At the DFT-r2SCAN level, Y$_2$InGaC$_2$O$_2$ [P3m1] shows a bulk elastic modulus of 146 GPa.
At the DFT-PBEsol level, Cr$_4$Co$_8$Sn$_3$Si [R-3m] shows an average DOS within approximately ±0.4 eV of the Fermi level of 0.763 states/eV per atom and a maximum atom-resolved spin moment of 2.264 Bohr magnetons.
According to optPBE-vdW, Cs2LiScCl6 [Fm-3m] has an atomic volume of 27.5 Å^3/atom. Experimentally, Cs2LiScCl6 (R-3m) has a volume of 27.66 Å³/atom (diffraction).
According to DFT-r2SCAN, WMo6 [C2/m] has a calculated energy band gap of 0.00 eV.
At the DFT-HSE06 level, Be$_8$HfZr$_3$ [Fmmm] shows an average DOS within approximately ±0.4 eV of the Fermi level of 0.475 states/eV per atom.
At the DFT (LDA) level, TiCoGe [P-62m] (+1.6% uniaxial strain along [0001]) shows a magnetic moment of 0.00 μB/atom.
At the TASK level, Mg5Zr4 [I4/mmm] (+2% biaxial strain in the (110) plane, other dimensions held) shows an average DOS within approximately ±0.2 eV of the Fermi level of 0.513 states/eV per atom.
According to mBJ, Sr$_2$PbO$_2$S$_2$ [C2/m] has a calculated energy band gap of 2.04 eV.
According to DFT-r2SCAN, Ba2SrI6 [P-62m] (remark: doubtful) has a hole eff. mass (directional harmonic avg.) of 0.963 m0.
According to BEEF-vdW, RaNiCl$_6$ [R-3m] (on the lattice of RaPdCl6) has a bulk elastic modulus of 13 GPa.
According to MS0, Mn$_2$Fe$_4$SiGe [P4/mmm] has an average DOS within approximately ±0.2 eV of the Fermi level of 0.485 states/eV per atom, a degree of spin polarisation around E$_F$ of 99.97 % and a maximum atom-resolved spin moment of 2.784 Bohr magnetons.
At the DFT-PBEsol level, PdCu$_4$ [P4$_2$/m] (-2.4% biaxial strain in the (001) plane) shows a calculated energy band gap of 0.00 eV.